First-principles data

1. SnFBr (C2/m), at 4 GPa: rVV10 V/N 20.5 A^3/atom
2. Mg₂Zn₄Se₃S₂Te (P1): DFT (r2SCAN) formation energy per atom -1.03 eV per atom
3. Mg2CdZnSe4 (Amm2): r2SCAN+D3(BJ) calculated minimum direct band gap 2.160 eV
4. Cu2ZnSiS2Te2 (C2), -0.75% biaxial strain in the (001) plane: PET-MAD-S 1.6 (machine-learned potential) V/N 21.7 A^3/atom
5. ZrPd₂Au (Fmmm): hybrid DFT (HSE06) calculated Eg 0.00 eV
6. GaB3Sb3As (Pmm2): vdW-DF3-opt1 formation energy per atom 0.27 eV per atom
7. CsRbLiRhBr₆ (P3m1), biaxially strained by +3% in the (112̄0) plane: DFT (r2SCAN) E(ε) − E(0) 4.527 meV atom⁻¹, mean in-plane normal stress in the tension-positive convention 0.716 GPa
8. CsK3Au2P2 (Pm): DFT (PBEsol) V/N 29.1 A^3/atom
9. TiMo₂Al₉ (Fmmm): DFT-LDA density of states N(E) averaged over approximately EF ± 0.4 eV 0.383 states/eV per atom
10. YNiAg (Cmcm): PET-OMat-S (machine-learned potential) arithmetic mean of the Voigt and Reuss shear moduli 31.91 GPa, polycrystalline Young's modulus (Hill) 85.26 GPa, Poisson's ratio (Hill) 0.336, longitudinal wave velocity of the polycrystalline aggregate 4.160 km/s, shear sound speed (polycrystalline) 2.069 km/s, θD from elastic constants 259.2 K
11. AlBN₂ (R3m), (0001) biaxial strain, ε∥ = +3%, ε⊥ = 0: DFT (r2SCAN) calculated minimum direct band gap 4.601 eV
12. AgTe₂S (Cm): HISS V/N 27.0 A^3/atom
13. TiNb₂CN₂ (I4mm): DFT (PBEsol) basal-plane ρλ 5.386 10⁻¹⁶ Ω m², c-axis resistivity–mean free path product 22.82 10⁻¹⁶ Ω m², Poisson's ratio (Hill) 0.252, longitudinal wave velocity of the polycrystalline aggregate 8.727 km/s, shear sound speed (polycrystalline) 5.028 km/s, θD from elastic constants 763.1 K
14. RuIr (P4/nmm), in the unit cell of RuNi: hybrid DFT (HSE06) density of states N(E) averaged over approximately EF ± 0.2 eV 0.621 states/eV per atom, average Fermi velocity 8.728 10⁵ m/s
15. HfTi₂Pt₄Sb₄ (I4̄2m): DFT-LDA (remark: doubtful: it includes the strain energy of another functional's geometry) formation energy per atom -0.79 eV per atom
16. hafnon (HfSiO₄), at 5 gigapascals: DFT (r2SCAN) (remark: without LO-TO splitting) highest Γ-point phonon frequency 1060 1/cm [measured: HfSiO4 (I41/amd) at ambient pressure: highest zone-centre phonon = 1018 cm⁻¹ (Raman spectroscopy)]
17. AgSbSe₃ (Cmcm): DFT (r2SCAN) formation energy per atom -0.07 eV per atom
18. ScCoFeGe₂ (I4̄m2): rMS-RPBEl formation energy per atom -0.48 eV per atom
19. Mn₃Ni (Pm3̄m): rMS-RPBEl (remark: doubtful) formation energy per atom 0.16 eV per atom
20. KLi2P (R3m): DFT (PBEsol) lowest zone-center optical phonon frequency (negative if imaginary) 69.21 1/cm
21. Y₄AgAu₃Te₂ (Imm2): MACE-MPA-0 (machine-learned potential) formation energy per atom -0.91 eV per atom
22. scheelite-type CaMoO₄, uniaxial [110] strain of +3%: HSE06+BSE binding energy of the first direct exciton 1.405 eV, lowest bright exciton energy 3.944 eV, refractive index at 589 nm including excitonic effects 2.072 [measured: unstrained CaMoO4 (powellite, tetragonal, I41/a): refractive index = 1.974 (at 589 nm)]
23. wurtzite AlAs, uniaxial [0001] strain of -1.2%: SG4 V/N 22.6 A^3/atom [measured: unstrained AlAs (F-43m): volume = 22.67 Å³/atom (diffraction)]
24. CsAgCdTe2 (I-4m2): BLYP (remark: doubtful) mean high-frequency relative permittivity 7.000, isotropically averaged refractive index n(λ → ∞) 2.646